Calculated properties

Calculations on Au1 Ge2 Ni1 in P-3m1 with r²SCAN yield an average Bader charge of Ni of -0.18 e, an average Bader charge of Au of -0.48 e and an average Bader charge of Ge of 0.33 e.
Calculations on Ba2 C3 F1 La1 O9 in P21/m with r²SCAN yield a DOS effective mass md* of the conduction band of 36 mₑ, a conduction-band effective DOS at room temperature of 5.5e+21 cm⁻³, an energy offset of the second conduction band from the first of 0.00 eV, a hole effective mass of 2.9 mₑ, a hole density-of-states effective mass of 3.4 mₑ and a 300 K effective density of valence-band states NV of 1.5e+20 cm⁻³.
With r²SCAN, we obtain for Ti4CN3 in P2/c an average Bader charge of Ti of 1.84 e, an average Bader charge of C of -1.96 e and an average Bader charge of N of -1.79 e.
Calculations on Ca1 Ga5 Pd1 Pt1 in Imm2 with r²SCAN yield a plasma frequency of 5.14 eV, a r.m.s. Fermi speed of 8.58 ×10⁵ m/s, a figure of merit ρ0λ of 16.8 ×10⁻¹⁶ Ω m², a minimum plasma energy ħω_p of 4.54 eV, a maximum plasma frequency of 5.66 eV and a ρλ product along the best axis of 14.1 ×10⁻¹⁶ Ω m².
Calculations on Cs1 F5 Zr1 in P4/mmm with r²SCAN yield a me* along c of 1.1 mₑ.
In the lab, O2 Ti1 (anatase, I41/amd) shows a smallest direct gap of 3.98 eV (experiment quoted from earlier work). Calculations on O2 Ti1 in Pnma with r²SCAN yield a computed smallest direct gap of 3.23 eV.
With r2SCAN+rVV10, we obtain for Au1 H4 N1 Se4 W1 in I-4 a formation enthalpy of -0.32 eV per atom.
With r²SCAN, we obtain for Tb3O2(SeO3)2Cl in Pnma a volume of 15.6 Å³/atom.
Calculations on Br6 Li2 U1 in C2/m with r2SCAN+U yield an elastic stiffness C11 of 14.2 GPa, an elastic stiffness C12 of 5.8 GPa, an elastic stiffness C13 of 6.7 GPa, an elastic stiffness C22 of 25.9 GPa, an elastic stiffness C23 of 9.6 GPa and an elastic stiffness C33 of 37.8 GPa.
With r2SCAN+rVV10, we obtain for Ag2 As1 Mg1 Se4 in I-4 a formation enthalpy of -0.34 eV per atom.
Calculations on Be1 C2 Th2 in I4/mmm with r²SCAN yield a volume-normalized absorption cross section of a small nanosphere in water (400–700 nm) of 21 μm²/μm³ and a volume-normalized absorption cross section of a small nanosphere in water (700–1350 nm) of 11 μm²/μm³.
With r2SCAN + spin-orbit coupling, we obtain for B6 Cs2 H24 Li1 Y1 in Fm-3 a hole-band spin splitting of 0.00 meV, an α (VB spin splitting) of 0.00 eV Å, a split-off gap in the conduction band of 0.035 eV, a conduction-band spin splitting Δc of 0.00 meV and a k-linear conduction-band spin-splitting coefficient of 0.00 eV Å.
Calculations on La2 Ni1 Rh4 Sn3 in P-4m2 with r²SCAN yield a magnitude of CQ(Ni) of 0.320 MHz and a highest pure quadrupole resonance frequency of nickel of 0.160 MHz.
Calculations on Cs3Sm2BiTe6 in C2/m with r2SCAN+rVV10 yield a DOS effective mass md* of the conduction band of 1.3 mₑ, a conduction-band effective DOS at room temperature of 3.9e+19 cm⁻³, an energy offset of the second conduction band from the first of 0.20 eV, a hole effective mass of 1.7 mₑ, a hole density-of-states effective mass of 3.7 mₑ and a 300 K effective density of valence-band states NV of 1.8e+20 cm⁻³.
Calculations on CrV3S6 in P1 with r²SCAN yield a nearest-neighbour V–S distance of 2.34 angstrom and a nearest-neighbour Cr–S distance of 2.37 angstrom.
Calculations on Ag2PbBiF8 in P-1 with r²SCAN yield an Ag spin moment magnitude (with SOC) of 0.31 Bohr magnetons and a total spin magnetization with SOC of 0.98 μB per formula unit.
Calculations on Ga1 Ir1 Zr2 in P21/m with r²SCAN yield a real relative permittivity (n² − k²) at 633 nm of 3.1 and an ε″(633 nm) of 22.
With r²SCAN, we obtain for Zn6P5 in R-3c an EFG tensor eigenvalue Vzz for Zn of -4.59 ×10²¹ V/m², a (Vxx − Vyy)/Vzz at the Zn site of 0.13, a magnitude of CQ(Zn) of 13.6 MHz and a highest pure quadrupole resonance frequency of zinc of 4.05 MHz.
With r2SCAN+rVV10, we obtain for Bi1 Se7 Sn4 in Cm an EFG tensor eigenvalue Vzz for Bi of -8.37 ×10²¹ V/m², a (Vxx − Vyy)/Vzz at the Bi site of 0.08, a magnitude of CQ(Bi) of 85.4 MHz and a highest pure quadrupole resonance frequency of bismuth of 14.2 MHz.
With r2SCAN+U shifted to the HSE06 gap, we obtain for ordered Ba0.25Sr0.75MoO3 in P4/nmm a refractive index at 589 nm (E ⊥ c) of 3.00 and a refractive index n in the crystallographic c direction at λ = 589 nm of 2.36.
Calculations on Fe1 Sn2 Ta6 in P-62m with r²SCAN yield an electronic density of states N(EF) with SO coupling of 0.56 per eV per atom.
Calculations on LiMg2Ag in Fm-3m with r²SCAN yield a volume of 18.3 Å³/atom.
With r2SCAN shifted to the HSE06 gap, we obtain for beta-TaON in P21/c a refractive index at 589 nm nearly normal to the bc plane of 2.69, a RI at 589 nm (4° from the c axis) of 2.79 and an index of refraction along b at a wavelength of 589 nm of 2.93.
With r2SCAN+rVV10, we obtain for Bi2TeSeCl2 in P3m1 a formation enthalpy of -0.75 eV per atom.